DFT results

Calculations on Ba2 La1 Nb1 O6 (C2/m, #12) (+2% strain applied along the [010] axis) with HSE06+BSE (remark: doubtful) yield a binding energy of the lowest direct exciton of 0.635 eV and a refractive index at 589 nm with excitons of 2.234.
Calculations on beta-cristobalite aluminium orthophosphate with G0W0+BSE yield a binding energy of the lowest direct exciton of 1.586 eV and a refractive index at 589 nm with excitons of 1.440. Measurements on AlPO4 (berlinite, hexagonal, P3121) find a refractive index of 1.529 (at 589 nm).
Calculations on MnTiF₆ (manganese fluorotitanate) (Fm3̄m, #225) with HSE06+BSE yield a binding energy of the lowest direct exciton of 1.601 eV.
With HSE06+BSE, we obtain for Cs2H2FCl3 (Fmm2) a binding energy of the lowest direct exciton of 1.017 eV, an energy of the lowest bright exciton of 5.130 eV and a refractive index at 589 nm with excitons of 1.685.
Calculations on M'-type lutetium orthotantalate with HSE06+BSE (remark: doubtful) yield a binding energy of the lowest direct exciton of 1.091 eV, an energy of the lowest bright exciton of 5.292 eV and a refractive index at 589 nm with excitons of 2.199.
With HSE06+BSE, we obtain for Ba1 Br1 F1 (P6̄m2, #187) a binding energy of the lowest direct exciton of 0.625 eV, an energy of the lowest bright exciton of 4.958 eV and a refractive index at 589 nm with excitons of 1.929. When Ba1 Br1 F1 (P4/nmm) is measured, the refractive index is 1.724 (powder, at 589 nm, along c, grain immersion in white light).
With G0W0+BSE, we obtain for β-cristobalite silicon(IV) oxide (I4̄2d, #122) (+4.5% isotropic strain within the (110) plane) a binding energy of the lowest direct exciton of 1.415 eV and a refractive index at 589 nm with excitons of 1.479. When unstrained SiO2 (amorphous) is measured, the refractive index is 1.46 (infrared). When unstrained SiO2 (α-quartz, P3121) is measured, the exciton binding energy is 0.6 eV (single crystal, approximate, absorption edge minus first exciton peak).
Calculations on C2 Hg1 N2 Te2 (P2₁/c, #14) with G0W0+BSE yield a binding energy of the lowest direct exciton of 0.728 eV, an energy of the lowest bright exciton of 3.168 eV and a refractive index at 589 nm with excitons of 2.209.
Calculations on AlNbO4 (I-4m2) (+1% biaxial strain in the (001) plane) with HSE06+BSE yield a binding energy of the lowest direct exciton of 0.536 eV, an energy of the lowest bright exciton of 2.701 eV and a refractive index at 589 nm with excitons of 2.304.
Calculations on lithiowodginite (LiTa₃O₈) with HSE06+BSE yield a binding energy of the lowest direct exciton of 0.519 eV and a refractive index at 589 nm with excitons of 2.319.
Calculations on Br1 Mg1 O1 (C2/m, #12) with HSE06+BSE yield a binding energy of the lowest direct exciton of 2.523 eV.
With HSE06+BSE, we obtain for ZrSnO4 (I-4m2) (+2.4% biaxial strain in the (001) plane) a binding energy of the lowest direct exciton of 0.437 eV, an energy of the lowest bright exciton of 4.582 eV and a refractive index at 589 nm with excitons of 2.100.
Calculations on B2 F10 Li3 Na1 (C2/m, #12) (ε_biax = +1% in the (001) plane, all other strains zero) with G0W0+BSE yield a binding energy of the lowest direct exciton of 2.271 eV, an energy of the lowest bright exciton of 10.31 eV and a refractive index at 589 nm with excitons of 1.314.
Calculations on O8 Pb1 Se2 Tl2 (R3̄m, #166) with HSE06+BSE yield a binding energy of the lowest direct exciton of 0.938 eV, an energy of the lowest bright exciton of 4.328 eV and a refractive index at 589 nm with excitons of 2.181.
Calculations on H (hydrogen) (P6₃/mmc, #194) (at 2 gigapascals) with HSE06+BSE yield a binding energy of the lowest direct exciton of 2.100 eV, an energy of the lowest bright exciton of 7.219 eV and a refractive index at 589 nm with excitons of 1.525. As measured, H2 (solid, P63/mmc) at ambient pressure has a refractive index of 1.13 (at 514 nm, 4.4 K, parahydrogen).
Calculations on Ag1 F2 Na1 (P2₁/m, #11) with G0W0+BSE yield a binding energy of the lowest direct exciton of 1.312 eV, an energy of the lowest bright exciton of 3.169 eV and a refractive index at 589 nm with excitons of 1.666.